{"compound": "BaMn4GeAs2", "space_group": "P4/mmm", "method": "r²SCAN", "net magnetization [μ_B/atom]": 0.00}
{"compound": "K2NaBP2", "space_group": "C2/m", "method": "r²SCAN", "V/N [Å3/atom]": 27.1, "measured": "volume 27.16 Å³/atom (diffraction)"}